DFT results

[r²SCAN+rVV10] trigonal CuSe (copper(II) selenide) in P-3m1: volume = 19 Å³/atom [expt.: CuSe (P63/mmc): volume = 19.31 Å³/atom (diffraction)]
[r²SCAN+rVV10] orthorhombic In2SiTe5 in P2221: formation energy = -0.3 eV/atom
[r²SCAN+DMFT at 300 K with a fixed double counting] rhombohedral Ge2Ru4TiV in R-3m, double counting: fixed, bands: r2scan, kelvin: 300: magnetic ions' share of the states at the poorer edge of the gap by DMFT, taken as 0 if there is no gap or a wide band sets it = 0.00 %
[DFT (r2SCAN)] monoclinic Ag2Pd5Si3 in P21/m: density = 9.30 g/cm³, energy above competing phases = 43 meV/atom, cohesive energy = 4.49 eV/atom, states at Fermi level = 0.17 per eV per atom
[DFT (r2SCAN)] monoclinic AgCaTe2 in P21/c: density = 5.94 g/cm³, energy above competing phases = 110 meV/atom, cohesive energy = 3.26 eV/atom
[r²SCAN+rVV10] trigonal CrGa2Te4 in P-3m1: density = 5.65 g/cm³, cohesive energy = 3.21 eV/atom, states at Fermi level = 0.35 per eV per atom
[DFT (r2SCAN)] tetragonal Mn3MoSi4Sm2(001) in P-4m2: surface energy = 1.7 J/m2
[r²SCAN+rVV10] hexagonal GeS6SiSn in P6322: magnetic moment = 0.0 μB/atom